Calculated properties

When ScGeSe$_{2}$I (I$\bar{4}$m2) is calculated with LAK, the computed E$_{gap}$ is 1.0 eV. When the Y-Ag-In compound YAg$_{4}$In (F$\bar{4}$3m) (under biaxial strain of -1.5% in the (001) plane) is calculated with vdW-DF, the computed E$_{gap}$ is 0.0 eV. When the tungsten molybdenum oxide WMoO$_{6}$ (P2$_{1}$) (-2.25% strain along the [010] axis, no transverse cell relaxation) is calculated with HSE06@PBE, the computed E$_{gap}$ is 3.2 eV. We ran RPBE on BaPbF2Cl2 (R-3m) and found that its computed E$_{gap}$ is 3.6 eV. We ran HSE06 on AlBN$_{2}$ (P3m1) and found that its computed E$_{gap}$ is 5.5 eV. We ran PBEsol on an isolated sheet of Al$_{2}$SeS and found that its computed E$_{gap}$ is 2.0 eV. When an isolated sheet of niobium tungsten sulfide NbWS$_{4}$ is calculated with PW91+SOC, the computed E$_{gap}$ is 0.0 eV. When Hf3NbO8 (Amm2) is calculated with WC, the computed E$_{gap}$ is 0.0 eV. When the scandium indium nitride ScInN$_{2}$ (Pm) (uniaxial [100] strain of +3%) is calculated with r²SCANh, the computed E$_{gap}$ is 2.6 eV. When AsNbSe$_{2}$Te$_{2}$ (P$\bar{6}$m2) is calculated with PBEsol, the computed E$_{gap}$ is 0.0 eV. In experiments on SrTiO3 (I4/mcm), the band gap is 3.25 eV (perovskite, single crystal, 8 K, time-gated photoluminescence). We ran PBEsol on antiferrodistortive strontium titanium oxide and found that its computed E$_{gap}$ is 2.0 eV. Experimentally, unstrained TiO2 (anatase, I41/amd) has a band gap of 3.2 eV. When anatase titania (I4$_{1}$/amd) (under biaxial strain of -1% in the (100) plane) is calculated with HSEsol, the computed E$_{gap}$ is 3.6 eV. We ran HSE06+D3(BJ)-ATM on the magnesium zinc selenide Mg$_{2}$Zn$_{3}$Se$_{5}$ (R3m) and found that its computed E$_{gap}$ is 2.7 eV. Experiment gives PdTe2 (P-3m1) a band gap of 0 eV (a metal, no gap). We ran LDA on PdTe$_{2}$ (palladium ditelluride) (Pa$\bar{3}$) and found that its computed E$_{gap}$ is 0.0 eV. When Zn$_{7}$HgS$_{6}$Te$_{2}$ (P3m1) is calculated with PBEsol (remark: doubtful: the gap is so narrow that the bands may be crossed or inverted), the computed E$_{gap}$ is 0.0 eV. We ran PBE0@PBE on Mo$_{4}$S$_{5}$SeTe$_{2}$ (Cm) (under biaxial strain of +0.75% in the (100) plane) and found that its computed E$_{gap}$ is 1.7 eV. We ran HSE03 on K2NiF4-type Ca2GeO4 (I4/mmm) (at 10 GPa) and found that its computed E$_{gap}$ is 5.5 eV. When AlGaAsSb (R3m) (uniaxial [0001] strain of +1.5%) is calculated with LAK, the computed E$_{gap}$ is 0.9 eV. We ran PBEsol on VPbN$_{2}$F$_{2}$ (Pm) and found that its computed E$_{gap}$ is 0.0 eV. When GeZr$_{3}$O$_{8}$ (Pmm2) (lattice parameters set to HfZr$_{3}$O$_{8}$ values) is calculated with LDA, the computed E$_{gap}$ is 1.7 eV. Experiment gives BaBrI (Pnma) a band gap of 5.58 eV (measured exciton peak). When BaBrI (F-43m) is calculated with GW (G₀W₀@LDA), the computed E$_{gap}$ is 5.9 eV. We ran HSE06@PBE on Pb$_{2}$OF$_{2}$ (Cmmm) and found that its computed E$_{gap}$ is 2.3 eV. We ran HSE06@PBE on the indium gallium aluminum phosphide In$_{2}$GaAl$_{3}$P$_{6}$ (P$\bar{4}$m2) (under biaxial strain of -2% in the (110) plane) and found that its computed E$_{gap}$ is 2.1 eV. Experimentally, Ta2O5 (phase not stated) has a band gap of 3.9 eV. When Ta$_{2}$O$_{5}$ (tantalum(V) oxide) (Cmmm) is calculated with optB88-vdW, the computed E$_{gap}$ is 2.0 eV.